At the r2SCAN meta-GGA level, CoB2 (P6/mmm) shows a total magnetic moment per atom of 0.0 Bohr magnetons per atom.
At the DFT (PBE) level, allabogdanite (Fe2P) (Pnma) shows a total magnetic moment per atom of 0.6 Bohr magnetons per atom. Experiment gives Fe2P (hexagonal, P-62m) a saturation moment per atom of 0.98 μB.
At the r2SCAN meta-GGA level, Zr5SiSb3 (P6_3/mcm) shows a total magnetic moment per atom of 0.0 Bohr magnetons per atom.
According to r2SCAN+rVV10, SrMn2As2 (P-3m1) has a total magnetic moment per atom of 0.0 Bohr magnetons per atom.
According to r2SCAN meta-GGA, rhombohedral TbOF (remark: 4f moments left out) has a total magnetic moment per atom of 0.0 Bohr magnetons per atom.
At the DFT (PBE) level, CeHg3Cd2Zn (Fmm2) shows a total magnetic moment per atom of 0.0 Bohr magnetons per atom.
At the r2SCAN+rVV10 level, Mg5As3H (P-43m) shows a total magnetic moment per atom of 0.0 Bohr magnetons per atom.
At the r2SCAN meta-GGA level, ZrPdSn (F-43m) shows a total magnetic moment per atom of 0.0 Bohr magnetons per atom.
According to r2SCAN meta-GGA, Rb3BiV2O8 (P-3m1) has a total magnetic moment per atom of 0.0 Bohr magnetons per atom.
According to r2SCAN meta-GGA, Ba3FeAuO4 (I4/mcm) has a total magnetic moment per atom of 0.0 Bohr magnetons per atom.
At the r2SCAN meta-GGA level, VMnSb (P-62m) shows a total magnetic moment per atom of 0.3 Bohr magnetons per atom.
At the r2SCAN+rVV10 level, MnSc2Se4 (Fd-3m) shows a total magnetic moment per atom of 0.0 Bohr magnetons per atom. When it is measured, the saturation moment per atom is 0.6786 μB (single crystal, in a saturating field, 0.5 K, pulsed-field magnetization to 23 T).